DFT results

Formula & Symmetry & System & Method & Remark & Highest optical phonon frequency at Γ [cm⁻¹] & experiment \\
\hline
AlBP2 & P-4m2 & - & PET-OMAD-S (machine-learned potential) & without LO-TO splitting & 654 & - \\
ordered AlP0.5Sb0.5 & P-4m2 & uniaxial [110] strain of +2.4% & DFT-PBEsol & without LO-TO splitting & 378 & - \\
TiAgAl & I4mm & - & DFT-r2SCAN & without LO-TO splitting & 312 & - \\
WMo2Ru & Fm-3m & - & PET-OMAD-S (machine-learned potential) & without LO-TO splitting & 183 & - \\
gamma-TiAl & P4/mmm & at 6 GPa & EAM (force field) & without LO-TO splitting & 451 & - \\
B2 MgLa & Pm-3m & +1% uniaxial strain along [001] & DFT-PBEsol & without LO-TO splitting & 204 & - \\
M'-YTaO4 & - & - & PET-OMAD-S (machine-learned potential) & without LO-TO splitting & 799 & highest zone-centre phonon 818 cm⁻¹ (M' (modified monoclinic), powder, Raman-active modes only, Raman spectroscopy) \\
Li2RhIn & F-43m & - & PET-OMAD-S (machine-learned potential) & without LO-TO splitting & 388 & - \\
tetragonal PdO & - & at p = 10 GPa & DFT-PBEsol & without LO-TO splitting & 645 & PdO (P42/mmc) at ambient pressure: highest zone-centre phonon 651 cm⁻¹ (single crystal, polarized Raman scattering) \\
cubic BAs & F-43m & -1.5% biaxial strain in the (001) plane & DFT-PBEsol & without LO-TO splitting & 710 & unstrained BAs (zinc blende, F-43m): highest zone-centre phonon 697.7 cm⁻¹ (single crystal, Raman spectroscopy) \\
CaZn3O4 & P-43m & - & DFT-PBEsol & without LO-TO splitting & 512 & - \\
SrAgP & P63/mmc & - & PET-OMAD-S (machine-learned potential) & without LO-TO splitting & 253 & - \\
cubic TiC & - & biaxially strained by -0.8% in the (110) plane & GFN1-xTB (tight binding) & without LO-TO splitting & 407 & - \\
NiWMoAl & F-43m & - & DFT-PBEsol & without LO-TO splitting & 306 & - \\
ordered Ga0.5Al0.5Sb & P-4m2 & - & PET-OMAD-S (machine-learned potential) & without LO-TO splitting & 334 & - \\
Heusler LiIrGa2 & - & at p = 3 GPa & PET-OMAD-S (machine-learned potential) & without LO-TO splitting & 382 & - \\
zinc-blende Si0.5Ge0.5 & - & - & PET-OMat-S (machine-learned potential) & without LO-TO splitting & 398 & Si0.5Ge0.5 (diamond-type random alloy, Fd-3m): highest zone-centre phonon 490 cm⁻¹ (film, 300 K, Raman scattering) \\
ThCr2Si2-type SrCo2Si2 & I4/mmm & - & PET-OMAD-S (machine-learned potential) & without LO-TO splitting & 400 & - \\
MoSi3C4 & P3m1 & - & PET-OMAD-S (machine-learned potential) & without LO-TO splitting & 840 & - \\
Nb2HfCN2 & I4/mmm & - & DFT-PBEsol & without LO-TO splitting & 629 & - \\
zinc-blende CdTe & - & - & LAK & without LO-TO splitting & 130 & highest zone-centre phonon 141 cm⁻¹ (Raman scattering) \\
IrCuAl2 & P4/mmm & in the unit cell of NiCuAl2 & PET-OMAD-S (machine-learned potential) & without LO-TO splitting & 442 & - \\
antiperovskite Sc3InN & - & - & PET-OMAD-S (machine-learned potential) & without LO-TO splitting & 480 & - \\
wurtzite ZnTe & P63mc & at 4.5 GPa & PET-OMAD-S (machine-learned potential) & without LO-TO splitting & 211 & ZnTe (F-43m) at ambient pressure: highest zone-centre phonon 176.8 cm⁻¹ (inelastic neutron scattering at room temperature) \\
MgCu2-type ZrV2 & - & - & DFT-PBEsol & without LO-TO splitting & 255 & - \\
B3 BeTe & - & at p = 4 GPa & DFT (LDA) & without LO-TO splitting & 525 & BeTe (F-43m): highest zone-centre phonon 461 cm⁻¹ (film, Raman scattering) \\
WMoCGe & P3m1 & - & MACE-MPA-0 (machine-learned potential) & without LO-TO splitting & 457 & - \\
alpha-GeTe & - & biaxially strained by -3% in the (0001) plane & DFT-PBE & without LO-TO splitting & 154 & unstrained GeTe (rhombohedral, R3m): highest zone-centre phonon 122 cm⁻¹ (A1 mode, Raman) \\
La2O2Te & I4/mmm & biaxially strained by +4.5% in the (001) plane & DFT-PBEsol & without LO-TO splitting & 370 & - \\
ZrTiN2 & R-3m & - & DFT-PBEsol & without LO-TO splitting & 552 & - \\
fluorite-type AuIn2 & - & at p = 4 GPa & DFT-PBE & without LO-TO splitting & 125 & - \\
wurtzite BN & - & biaxially strained by -2% in the (10-10) plane & PET-OMat-S (machine-learned potential) & without LO-TO splitting & 1131 & unstrained BN (hexagonal, AA' stacking, P63/mmc): highest zone-centre phonon 1366 cm⁻¹ (Raman spectroscopy) \\